Simulation summary

Task: estimate the HSE06 result for K2AgSb (Cmcm, No. 63).
Answer: calculated E_gap 1.74 eV

Task: estimate the HSE06 result for an isolated sheet of WMoSe4 (Pmma, No. 51) (2 ML).
Answer: calculated E_gap 1.68 eV
In the lab, Mo0.5W0.5Se2 (monolayer, P63/mmc) shows an optical gap of 1.65 eV (monolayer, 12 K, photoluminescence).